Formula & Symmetry & System & Method & Remark & Result & experiment \\
\hline
brookite TiO2 & Pbca & -0.8% biaxial strain in the (010) plane & DFT (PBEsol) & - & volume 10.6 Å3/atom & unstrained TiO2 (Pbca): volume 10.72 Å³/atom (diffraction) \\
Tl₂InBiF₆ & Fm3̄m & - & PET-OMat-S (machine-learned potential) & - & lowest zone-center optical phonon frequency (negative if imaginary) -95.32 cm-1 & - \\
Au₂BiSbSe₄ & Cc & - & DFT (PBE) & - & volumetric mass density 6.726 g cm⁻³; average nearest-neighbor distance 2.544 Å; length of lattice vector a 18.04 Å; length of lattice vector b 4.698 Å; c-axis length 12.21 Å; lattice parameter β (conventional cell) 96.64 deg & - \\
Sc2YGaN4 & Pmmm & - & DFT (PBEsol) & without LO-TO splitting & highest-frequency Γ mode without LO–TO splitting 608 cm-1 & - \\
hexagonal-diamond Ge & - & +0.5% uniaxial deformation along [112̄0] & Tersoff (force field) & - & volume 22.7 Å3/atom & unstrained Ge (Fd-3m): volume 22.63 Å³/atom (diffraction) \\
TiMoN₂ & P6₃/mmc & (0001) in-plane biaxial strain of -1% & DFT (PBE) & - & length of lattice vector a 2.834 Å; c-axis length 11.22 Å; volumetric mass density 7.316 g cm⁻³; average nearest-neighbor distance 2.145 Å; minimum first-shell distance around N 2.135 Å; distance from nitrogen to the furthest atom in its first coordination sphere 2.174 Å & - \\
WVO4 & Cmmm & - & DFT (r2SCAN) & - & magnetic moment per atom 0.37 Bohr magnetons per atom & - \\
Pb₄S₃Se & Cmmm & (001) in-plane biaxial strain of +1.5% & DFT (LDA) & - & volume 25.6 Å3/atom & - \\
Sb₂Al₂P₃As & Amm2 & - & DFT (PBE) & - & calculated bandgap 0.00 eV & - \\
3C-SiC & F-43m & +1% biaxial strain in the (111) plane, other dimensions held & DFT (PBEsol) & - & strain energy Es 3.760 meV per atom; mean in-plane normal stress in the tension-positive convention 5.777 GPa & - \\
CaZn₂P₂ & P3̄m1 & keeping the CaZn₂As₂ lattice & DFT (PBE) & - & lowest zone-center optical phonon frequency (negative if imaginary) 88.65 cm-1 & - \\
Si₅C₃Ge₂ & I4̄m2 & 3 GPa & PET-OMAD-S (machine-learned potential) & - & volume 13.6 Å3/atom & - \\